[MACE-MPA-0 (machine-learned potential)] monoclinic Ag2CoY8 in C2/m: shear modulus (Hill average) = 15.62 GPa, Young's modulus (Hill average) = 42.67 GPa, Poisson's ratio (Hill average) = 0.366, longitudinal speed of sound in a polycrystal = 3.643 km/s, transverse speed of sound in a polycrystal = 1.673 km/s, elastic Debye temperature = 187.8 K
[HSEsol] ScSb in Pm-3m (remark: doubtful): mean Fermi velocity = 3.195 10⁵ m/s
[PET-OMat-S (machine-learned potential)] TaW2Mo3Co7 in R3m: bulk modulus = 230 GPa
[MGGAC] monoclinic LaScSe3 in P2_1/m: hole mass (harmonic mean over directions) = 0.462 m_e
[MACE-MPA-0 (machine-learned potential)] rhombohedral Co3RuWTi in R3m: volume = 13.0 Å³/atom
[HISS] tetragonal Ga2CoRh4Mg in P4/mmm, +2.4% [001]/[110] shear strain: calculated band gap = 0.00 eV
[r²SCAN] hexagonal CuYSi in P6_3/mmc: bulk modulus = 101 GPa
[SevenNet-0 (machine-learned potential)] monoclinic AuAg7 in C2/m: volume = 18.1 Å³/atom
[GGA-PBEsol] rhombohedral ordered Sc2Si1.5Ge0.5O7 in R-3m: volume = 9.4 Å³/atom
[HSE06] YAP (AlYO3), +2% isotropic strain within the (100) plane: calculated band gap = 7.15 eV
[GGA-PBEsol] orthorhombic PbSrCu2Lu2S6 in Amm2, ε_[100] = -1.5%, uniaxial: hole mass (harmonic mean over directions) = 1.130 m_e, energy relative to the unstrained cell = 1.608 meV/atom, uniaxial stress, positive in tension = -1.712 GPa
[GGA-PBEsol] trigonal Au2CaSe2 in P-3m1: volume = 23.5 Å³/atom
[SevenNet-l3i5 (machine-learned potential)] tetragonal Mn2TiP2 in I4/mmm (remark: doubtful: it relaxed to a cell whose proportions differ from the given one's by over 8%): energy of formation = -0.83 eV/atom
[GGA-PBEsol] cubic GaPtZrLi in F-43m: energy of formation = -0.87 eV/atom
[HSE06+D3] MgV2O2F8 in C2/m, at 1 GPa: lattice constant a = 8.431 Å, lattice constant b = 6.390 Å, lattice constant c = 7.388 Å, density = 2.888 g/cm³, mean distance to the nearest neighbour = 1.747 Å, shortest distance from F to its first shell of neighbours = 1.795 Å
[MACE-MPA-0 (machine-learned potential)] trigonal Zn6SSeTe4 in P3m1: lowest optical phonon at the zone centre (negative if imaginary) = 25.62 cm⁻¹
[TASK] Pd12AuSn3 in P4/mmm: density of states within about 0.4 eV of the Fermi level = 0.637 states/eV per atom
[GGA-PBEsol] chalcopyrite CuGaS2 in I-42d, -2.4% biaxial strain in the (110) plane: volume = 17.7 Å³/atom; vs measured: unstrained CuGaS2 (I-42d): volume = 18.75 Å³/atom (diffraction)
[rev-vdW-DF2] monoclinic BClBrI in P2_1/m, +0.5% isotropic strain within the (010) plane: volume = 32.1 Å³/atom
[r²SCAN] rhombohedral Mo2VTiO6 in R3, ε_[0001] = -2%, uniaxial (remark: doubtful): net moment = 0.40 μB/atom
[SevenNet-0 (machine-learned potential)] trigonal PtZnF6 in P-31c: energy of formation = -1.66 eV/atom
[PET-OMat-S (machine-learned potential)] hexagonal Fe7Mo in P-6m2: shear modulus (Hill average) = 93.26 GPa, Young's modulus (Hill average) = 227.8 GPa, elastic constant C11 = 292.5 GPa, elastic constant C12 = 119.6 GPa, elastic constant C13 = 38.25 GPa, elastic constant C33 = 263.2 GPa
[MACE-MPA-0 (machine-learned potential)] rhombohedral CuKRb2Cs2Sb2 in R-3m, (10-10) plane strained biaxially by +2%, remaining dimensions unchanged: energy relative to the unstrained cell = 3.380 meV/atom, mean in-plane stress, positive in tension = 0.610 GPa
[PBEsol+DMFT] tetragonal FeYB in P4/nmm, +2% isotropic strain within the (001) plane: largest lasting moment of a d shell in the paramagnet = 0.371 μB, largest instantaneous moment of a d shell = 1.726 μB, mass enhancement of the quasiparticles = 1.281
[PET-OMat-S (machine-learned potential)] cubic ZnPdSc2 in Fm-3m: volume = 18.5 Å³/atom
[r²SCAN] tetragonal ordered TiTa0.5Nb0.5Co6 in P4/mmm, ε_[100] = -1.6%, uniaxial: calculated band gap = 0.00 eV
[HSE06] cubic AlMn in Pm-3m, parallel spins: net moment = 1.69 μB/atom
[GGA-PBEsol] tetragonal Ga4Ta2Sc in I4/mmm: density of states within about 0.2 eV of the Fermi level = 0.389 states/eV per atom, shear modulus (Hill average) = 80.03 GPa, Young's modulus (Hill average) = 201.3 GPa, elastic constant C11 = 213.5 GPa, elastic constant C12 = 118.7 GPa, elastic constant C13 = 78.06 GPa
[HSE06] Pb2ScBiO6 in Fm-3m: density = 9.008 g/cm³, mean distance to the nearest neighbour = 2.232 Å, lattice constant a = 8.260 Å, mean distance from the Pb site to its 12 nearest neighbours = 2.920 Å
[PET-OMat-S (machine-learned potential)] tetragonal Nb2TiSi2 in P4/mbm: bulk modulus = 174 GPa
[GGA-PBEsol] rhombohedral ordered In0.5Ga0.5P0.25Sb0.75 in R-3m: lowest optical phonon at the zone centre (negative if imaginary) = 40.66 cm⁻¹
[GGA-PBEsol] DyRuNi in Imma, -3.6% biaxial strain in the (100) plane, other dimensions held: mean distance to the nearest neighbour = 2.618 Å, shortest distance from Ni to its first shell of neighbours = 2.451 Å, longest distance from Ni to its first shell of neighbours = 2.508 Å